First-principles data

Pd₂Ta₃ (space group I4/mmm, No. 139)
functional: r2SCAN+rVV10
bulk modulus: 220 GPa

SnCd₂SiP₄ (space group I-4, No. 82)
functional: r2SCAN+rVV10
bulk modulus: 76 GPa

TaBe (space group Cmcm)
functional: r2SCAN
bulk modulus: 194 GPa

SnK₂O₃ (space group Pnma, No. 62)
functional: r2SCAN
bulk modulus: 52 GPa

Hf₈MnTe₆ (space group Pmmn, No. 59)
functional: r2SCAN
bulk modulus: 64 GPa

GeS₂ (space group Fd-3m, No. 227)
functional: r2SCAN
bulk modulus: 60 GPa
measured: GeS2 (amorphous): bulk modulus = 13.5 GPa

Th3Ru2Al4 (space group P-62m)
functional: r2SCAN
bulk modulus: 107 GPa

CaPbO3 (space group Pnma)
functional: r2SCAN
bulk modulus: 130 GPa

GaPtNaO₄ (space group Imma, No. 74)
functional: r2SCAN
bulk modulus: 143 GPa

SnSr₄O₆ (space group R-3c, No. 167)
functional: r2SCAN
bulk modulus: 98 GPa

AgMgLu (space group P-62m, No. 189)
functional: r2SCAN
bulk modulus: 67 GPa

Sr2MnSbO6 (space group I4/m)
functional: r2SCAN
bulk modulus: 151 GPa

CrTa₂B₂ (space group P4/mbm, No. 127)
functional: r2SCAN
bulk modulus: 295 GPa

CuLaTeS (space group P2₁/c, No. 14)
functional: r2SCAN+rVV10
bulk modulus: 69 GPa

CdMgO₂ (space group Pna2₁, No. 33)
functional: r2SCAN
bulk modulus: 116 GPa

NiCoO3 (space group R-3)
functional: r2SCAN
bulk modulus: 241 GPa

In₂BeCd₄Te₈ (space group I-4m2, No. 119)
functional: r2SCAN+rVV10
bulk modulus: 37 GPa

Al₂MgGeN₄ (space group I-42m, No. 121)
functional: r2SCAN
bulk modulus: 189 GPa

rhombohedral BiFeO3 (space group R3c)
functional: r2SCAN+U
bulk modulus: 112 GPa
measured: bulk modulus = 100 GPa (powder, synchrotron XRD in a diamond anvil cell at room temperature)

Be₂Ni (space group Fddd, No. 70)
functional: r2SCAN
bulk modulus: 171 GPa

La2ZnNiO6 (space group R-3)
functional: r2SCAN+U
bulk modulus: 175 GPa

LaNiBN (space group P4/nmm)
functional: r2SCAN
bulk modulus: 158 GPa

PtMgF₆ (space group Fm-3m, No. 225)
functional: r2SCAN
bulk modulus: 84 GPa

In₂TeSe₂ (space group I4₁md, No. 109)
functional: r2SCAN+rVV10
bulk modulus: 18 GPa

ZrLi₂Cl₆ (space group P-31m, No. 162)
functional: r2SCAN
bulk modulus: 31 GPa

ZnMnSn2O6 (space group R3)
functional: r2SCAN+U
bulk modulus: 162 GPa

Zn₄Pt₂Mg (space group P4₂/mnm, No. 136)
functional: r2SCAN
bulk modulus: 108 GPa

HfTa3C4 (space group Pm-3m)
functional: r2SCAN
bulk modulus: 316 GPa

Cu₄Bi₅S₁₀ (space group C2/m, No. 12)
functional: PBEsol
bulk modulus: 54 GPa

TiPr₂O₅ (space group Pnma, No. 62)
functional: r2SCAN+rVV10
bulk modulus: 138 GPa

In₄La₄O₁₁ (space group P1, No. 1)
functional: r2SCAN
bulk modulus: 124 GPa

Ba₂K₂O₃ (space group R-3m, No. 166)
functional: r2SCAN
bulk modulus: 38 GPa